Simulation summary

* magnesium antimonate (MgSb2O6) (#12): r2SCAN modulus of rigidity 53 GPa, modulus of elasticity in tension 138 GPa
* Ca2AuSi2 (#71), (0 0 1) surface plane: r2SCAN surface energy σ 1.0 J/m²
* Zn4Si2O7(OH)2 (Imm2): r2SCAN heat of formation -2.0 eV/atom
* double perovskite Ba2NiMoO6 (Fm-3m): r2SCAN largest local moment 1.66 μB, saturation magnetisation μ_0M_s 0.00 T, FM stabilisation energy against the most favourable competing order -27 meV per magnetic atom [experiment: ordered moment 2.04 μB (for Ni, neutron powder diffraction)]
* Zn2InGaO5 (#194): r2SCAN volume per atom 12 A^3/atom
* NiRh6Ga5 (#71), (1 0 0) surface plane: r2SCAN surface energy σ 1.7 J/m²
* TbPtGe2 (Immm), (109) surface: r2SCAN surface energy σ 1.2 J/m²
* Ca2ZnSn3 (P63/mmc): G₀W₀@HSE06 with spin-orbit coupling G0W0 class margin 0.45 eV
* Si2(CN2)N2 (#41): r²SCAN+rVV10 volume per atom 13 A^3/atom
* L12 Mn3Sb (Pm-3m): r2SCAN modulus of rigidity 43 GPa, modulus of elasticity in tension 106 GPa
* Li4B2O5 (#29): r²SCAN+rVV10 heat of formation -2.4 eV/atom
* monoclinic sodium nickel dioxide, u: 1.0: the RPA on the spins' coupling (on r²SCAN+U's orbitals) (remark: too small to rank the orders) energy of antiparallel relative to parallel spins in the random phase approximation 4 meV per magnetic atom